Calculated properties

- tetragonal La5 S1 Sb4 [I4/m, #87]: r2SCAN+rVV10 atomic volume 32.9 Å3/atom
- cubic Ni4 Np1 Pt1 [F-43m, #216]: r²SCAN atomic volume 13.6 Å3/atom
- Nb4CoGe [P4/mcc]: PBEsol atomic volume 16.0 Å3/atom
- tetragonal Hf2 Te2 Ti1 [I4/mmm, #139]: optB86b-vdW atomic volume 23.6 Å3/atom
- monoclinic Cs2 Se1 Sn1 Te2 [C2/m, #12]: r2SCAN+rVV10 atomic volume 44.2 Å3/atom
- Hf2Te3 [R-3]: r2SCAN+rVV10 atomic volume 27.6 Å3/atom
- trigonal Hf2 Se1 [P-3m1, #164]: r²SCAN atomic volume 21.0 Å3/atom
- tetragonal Al2 Bi1 Sb1 [I-42d, #122]: HSE06+D3 atomic volume 29.3 Å3/atom
- orthorhombic Cu3 Fe1 La2 O10 Sr2 [Pbam, #55]: r2SCAN+U atomic volume 12.6 Å3/atom
- orthorhombic In5 Sc3 [Cmmm, #65]: r²SCAN atomic volume 22.5 Å3/atom
- Hf2Pd [I4/mcm]: r²SCAN atomic volume 19.5 Å3/atom; vs measured: Hf2Pd (I4/mmm): volume 19.48 Å³/atom (diffraction)
- cubic Ag1 Te2 [Pa-3, #205]: r²SCAN atomic volume 28.8 Å3/atom